Compound, Space group, Case, experimental value, Theory, Remark, Volume [Å³/atom]
InGaBAlP₄, Pm, -, -, PET-OMAD-S (machine-learned potential), -, 19.0
intermetallic AgCu₂Al₄, Cmmm, -, -, DFT (LDA), -, 14.7
In₃GaAs₄ (indium gallium arsenide), P4̄m2, -, -, PET-OMAD-S (machine-learned potential), -, 26.8
intermetallic LaHf₂Cd₃In₆, C2/m, -, -, hybrid DFT (HSE06), -, 23.1
MgSnO₃ (magnesium tin oxide), C2/m, -, -, DFT (PBEsol), -, 11.9
Ag₆SbAsO₈, P23, -, -, DFT (LDA), -, 13.9
intermetallic Ti₃Zr, P6̄m2, -, -, DFT (PBEsol), -, 18.2
ZrTiNb₂N₂ (zirconium titanium niobium nitride), Pm, -, -, PET-OMat-S (machine-learned potential), -, 14.0
rock-salt ScSe, Fm3̄m, (001) in-plane biaxial strain of -1%, unstrained ScSe (Fm-3m): volume = 20.09 Å³/atom (diffraction), DFT (LDA), -, 18.8
TiNiB (titanium nickel boride), Cmcm, -, -, PET-OMat-S (machine-learned potential), -, 10.6
intermetallic MoIr, Cmmm, -, MoIr (Pmma): volume = 14.64 Å³/atom (diffraction), HSE12s, doubtful: it relaxed to a cell whose proportions differ from the given one's by over 8%, 14.6
Cu₂In₄BiSbTe₄, C222, -, -, hybrid DFT (HSE06), -, 32.5
Au2CrO2, P-3m1, -0.5% biaxial strain in the (0001) plane, -, MS-PBEl, -, 13.0
B₃N₂P, C222, -, -, DFT (PBEsol), -, 7.7
Cd₃Zn₂SeTe₄, I4̄m2, -, -, SG4, -, 30.3
intermetallic BaAuZn₂Ga, Imm2, at 2 gigapascals, -, DFT (PBEsol), -, 21.0